Cs2Se (space group Fm-3m)
functional: r2SCAN+rVV10
magnetization M: 0.00 μ_B/atom

CaCN2 (space group R-3m)
functional: diffusion Monte Carlo on cohesion (with LDA's fixed nodes, against r2SCAN)
DMC correction to the cohesive energy: -0.11 eV per atom

Li2ZrS3 (space group C2/m)
functional: r2SCAN
V/N: 18.1 Å³ per atom

ZrNI (space group P21/m)
functional: LDA
magnetization M: 0.00 μ_B/atom

ReSiO4 (space group I41md)
functional: r2SCAN
maximum local moment m_max: 1.29 μB
spontaneous magnetization: 0.00 T
energy advantage of parallel spin alignment over the best alternative arrangement: -219 meV per magnetic atom

TaFeGe (space group Ima2), spin polarization neglected
functional: r2SCAN
calculated energy band gap: 0.00 eV

Li3PdGe (space group P63/mmc)
functional: the learned potential PET-MAD, at its own relaxed structure and not DFT's
volume after relaxation with a machine-learning potential only: 15.87 Å³ per atom
energy of formation from structural optimisation using only a machine-learning force field: -0.408 eV per atom
energy relative to competing phases after MLIP-only relaxation: 85 meV atom⁻¹

NdNiGa2 (space group Cmmm)
functional: PBE
modulus of elasticity in shear: 48.2 GPa
Young's modulus: 123 GPa

EuLu3Al4 (space group I4/mmm)
functional: r2SCAN
modulus of elasticity in shear: 39 GPa
Young's modulus: 96 GPa

CaAgUCl6 (space group P-6)
functional: r2SCAN+rVV10
bulk modulus: 49 GPa

K2CuAuBr6 (space group P21/c)
functional: r2SCAN+rVV10
E_compound − E_competing phases: -1 meV atom⁻¹
E_coh: 2.86 eV per atom

HfO2 (space group Pca21)
functional: r2SCAN
density ρ: 10.52 g cm⁻³
E_compound − E_competing phases: 21 meV atom⁻¹
E_coh: 7.83 eV per atom
experiment: HfO2 (phase not stated): density = 10 g/cm³, cohesive energy = 7.815 eV per atom (heats of formation)

Ag2NiCoO4 (space group P2/m)
functional: r2SCAN
maximum local moment m_max: 1.01 μB
spontaneous magnetization: 0.13 T
absolute spin polarisation at the Fermi level: 100 %
energy advantage of parallel spin alignment over the best alternative arrangement: 12 meV per magnetic atom

BiGaO3 (space group P4mm)
functional: HSE06
calculated energy band gap: 2.96 eV

MoOsB4 (space group P-6m2)
functional: PBE
magnetization M: 0.00 μ_B/atom

YTl2 (space group Imma)
functional: r2SCAN
formation energy per atom: -0.27 eV per atom

BaNbO(IO3)5 (space group Cc)
functional: r2SCAN+rVV10
V/N: 15.2 Å³ per atom
experiment: volume = 15.60 Å³/atom (293 K, diffraction)

Na2Cd (space group Ibam)
functional: r2SCAN+rVV10
density ρ: 2.92 g cm⁻³
E_compound − E_competing phases: 61 meV atom⁻¹
E_coh: 1.19 eV per atom
DOS(E_F): 0.40 per eV per atom

MnCrO3 (space group Cc)
functional: r2SCAN
calculated energy band gap: 0.73 eV

BaCd(CO3)F2 (space group P6_3/m)
functional: r2SCAN
formation energy per atom: -2.49 eV per atom

half-Heusler LiCdSb
functional: r2SCAN+rVV10
V/N: 23.9 Å³ per atom

As2Se2S (space group R-3m)
functional: derived from diffusion Monte Carlo on cohesion (with LDA's fixed nodes, against r2SCAN+rVV10)
decrease in cohesive energy E_coh with diffusion Monte Carlo (DMC): 0.29 eV per atom

RbNaPbF6 (space group P312)
functional: r2SCAN
V/N: 19.5 Å³ per atom

Tl2InBr3 (space group Cmcm)
functional: DD-RSH-CAM with spin-orbit coupling
calculated energy band gap: 2.42 eV

Tl2TiF6 (space group P-3m1)
functional: r2SCAN
modulus of elasticity in shear: 11 GPa
Young's modulus: 30 GPa

K2Na4(O2)3 (space group P-6m2)
functional: HSE06
magnetization M: 0.00 μ_B/atom

CsGaCl4 (space group Pmn2_1)
functional: optB86b-vdW
density ρ: 2.86 g cm⁻³

Tl4CuHgO4 (space group C2/c)
functional: r2SCAN+rVV10
density ρ: 8.75 g cm⁻³
E_compound − E_competing phases: 90 meV atom⁻¹
E_coh: 3.17 eV per atom

Li2CoSi3 (space group P4_332)
functional: r2SCAN
magnetization M: 0.00 μ_B/atom

BHF2 (space group P3_121)
functional: optB86b-vdW
density ρ: 1.62 g cm⁻³
E_compound − E_competing phases: 38 meV atom⁻¹

Ca2Sc3Ge2Si2 (space group P2_1/c)
functional: PBE
E_compound − E_competing phases: 36 meV atom⁻¹
E_coh: 4.37 eV per atom
DOS(E_F): 0.67 per eV per atom

RbAuCl3 (space group I4/mmm)
functional: HSE06
calculated E_g (direct): 0.76 eV
calculated fundamental gap including spin–orbit effects: 0.70 eV